{"formula": "LiBC (lithium borocarbide)", "sg": "No. 194", "case": "at 12 GPa", "xc": "PET-MAD-S 1.6 (machine-learned potential)", "remark": "without LO-TO splitting", "highest Γ-point phonon frequency [cm⁻¹]": 1171, "measured": "LiBC (hexagonal, ordered B-C layers, P63/mmc) at ambient pressure: highest zone-centre phonon 1180 cm⁻¹ (infrared reflectivity)"}
{"formula": "GaAl2P2As", "sg": "Cm", "xc": "DFT (PBEsol)", "remark": "without LO-TO splitting", "highest Γ-point phonon frequency [cm⁻¹]": 437}
{"formula": "matlockite-type SrFCl", "sg": "P4/nmm", "xc": "DFT (PBEsol)", "remark": "without LO-TO splitting", "highest Γ-point phonon frequency [cm⁻¹]": 309}
{"formula": "MgCdZnTe3", "sg": "P3m1", "xc": "DFT (PBEsol)", "remark": "without LO-TO splitting", "highest Γ-point phonon frequency [cm⁻¹]": 266}
{"formula": "rock-salt barium selenide", "case": "-1% uniaxial strain along [110]", "xc": "DFT (PBEsol)", "remark": "without LO-TO splitting", "highest Γ-point phonon frequency [cm⁻¹]": 110, "measured": "unstrained BaSe (Fm-3m): highest zone-centre phonon 100 cm⁻¹ (infrared reflection TO mode)"}
{"formula": "cubic rhenium trioxide", "case": "-2.25% uniaxial strain along [110]", "xc": "RPBE", "remark": "without LO-TO splitting", "highest Γ-point phonon frequency [cm⁻¹]": 704}
{"formula": "In2PAs", "sg": "I-42d", "xc": "PET-OMAD-S (machine-learned potential)", "remark": "without LO-TO splitting", "highest Γ-point phonon frequency [cm⁻¹]": 318}
{"formula": "TiCuAl2", "sg": "P3m1", "xc": "r2SCAN meta-GGA", "remark": "without LO-TO splitting", "highest Γ-point phonon frequency [cm⁻¹]": 332}